| compound | symmetry | system | method | remark | result | measured |
|---|---|---|---|---|---|---|
| orthorhombic Mn6CrHf5 | Immm, no. 71 | - | r2SCAN | doubtful | ρ_calc 10.17 g/cc; mean NN distance 2.665 Å; lattice parameter a 4.575 Å; unit-cell edge length b 6.656 Å; lattice parameter c 13.66 Å; Hf-site bond length averaged over the 8 nearest neighbours 2.885 Å | - |
| β-MoSi2 | P6222 | - | SevenNet-0 (machine-learned potential) | - | volume per atom 13.6 Å³/atom | MoSi2 (I4/mmm): volume 13.42 Å³/atom (diffraction) |
| monoclinic Hf2TaSSe5 | Cm, no. 8 | - | MACE-MPA-0 (machine-learned potential) | doubtful: it includes the strain energy of another functional's geometry | formation energy -1.19 eV per atom | - |
| monoclinic scandium disilicide | C2/m, no. 12 | - | r2SCAN | - | density of states within about 0.2 eV of the Fermi energy 0.350 states/eV per atom | - |
| tetragonal Ni9Ir2Cr | P4/mmm, no. 123 | - | SevenNet-l3i5 (machine-learned potential) | - | wavenumber of the lowest-lying optical phonon at the Brillouin zone centre (negative if imaginary) 85.68 cm⁻¹ | - |
| triclinic C18H22Al2O4Se2 | P-1, no. 2 | P = 3 GPa | HSE06+D3 | - | lattice parameter a 6.922 Å; unit-cell edge length b 7.628 Å; lattice parameter c 9.177 Å; ρ_calc 1.914 g/cc; mean NN distance 1.182 Å; shortest Se nearest-neighbour distance 1.880 Å | C18H22Al2O4Se2 (P-1): a = 7.582, b = 7.859, c = 9.786 Å (single crystal, 163 K, single-crystal X-ray diffraction, on the paper's own axes) |
| orthorhombic MnDy2S5 | Pbam, no. 55 | - | PBE | - | volume per atom 19.1 Å³/atom | - |
| Ti3MoIr2 | P-3m1 | - | MACE-MPA-0 (machine-learned potential) | - | volume per atom 15.0 Å³/atom | - |